| Compound | Symmetry | experiment | Theory | Result |
|---|---|---|---|---|
| ordered Cd<sub>0.5</sub>Zn<sub>0.5</sub>Se | P3m1 | - | r2SCAN+rVV10 | net magnetic moment μ 0.0 μB/atom |
| SrIn<sub>2</sub>Se<sub>2</sub> | R-3m | - | r2SCAN+rVV10 | volume per atom 29 A^3/atom |
| NbVAs | P-62m | - | r2SCAN | density 8.01 g/cc; energy relative to the most stable decomposition products 30 meV per atom; energy of cohesion 5.27 eV/atom; total DOS at the Fermi energy 0.49 per eV per atom |
| Na<sub>3</sub>MoO<sub>4</sub>Cl | P4/nmm | volume = 16.66 Å³/atom (296 K, diffraction) | r2SCAN | volume per atom 16 A^3/atom |
| V2ZnC | P63/mmc | - | r2SCAN | heat of formation -0.4 eV/atom |
| NaBa<sub>2</sub>H<sub>2</sub>I<sub>3</sub> | Imm2 | - | r2SCAN | density 4.19 g/cc; energy of cohesion 3.07 eV/atom |
| Ir<sub>5</sub>Zn<sub>2</sub>GeB<sub>2</sub> | Pmc2<sub>1</sub> | - | r2SCAN | heat of formation -0.2 eV/atom |
| SrAu | Fm-3m | - | r2SCAN | net magnetic moment μ 0.0 μB/atom |
| La3Ga | Pm-3m | - | r2SCAN+rVV10 | net magnetic moment μ 0.0 μB/atom |
| Na<sub>2</sub>PtCuH<sub>6</sub> | Fm-3m | - | r2SCAN | net magnetic moment μ 0.0 μB/atom |
| Tl4GeS4 | Cc | Tl4GeS4 (phase not stated): band gap = 2.1 eV | HSE06 | calculated energy gap 2.3 eV |
| Ca<sub>5</sub>Zn<sub>3</sub> | I4/mcm | - | r2SCAN+rVV10 | density 2.84 g/cc; energy relative to the most stable decomposition products 0 meV per atom; energy of cohesion 2.19 eV/atom; total DOS at the Fermi energy 0.93 per eV per atom |
| Li<sub>2</sub>Ti<sub>6</sub>O<sub>13</sub> | C2/m | - | G₀W₀@r2SCAN, before the exciton | calculated G0W0 band gap without excitonic effects 4.95 eV |
| Sr<sub>2</sub>H<sub>2</sub>(BH<sub>4</sub>)Br | R3m | - | r2SCAN | heat of formation -0.8 eV/atom |
| Sr<sub>2</sub>PdH<sub>3</sub> | Immm | - | r2SCAN | heat of formation -0.6 eV/atom |
| HfBe<sub>2</sub>Ge<sub>2</sub> | P-3m1 | - | r2SCAN | heat of formation -0.2 eV/atom |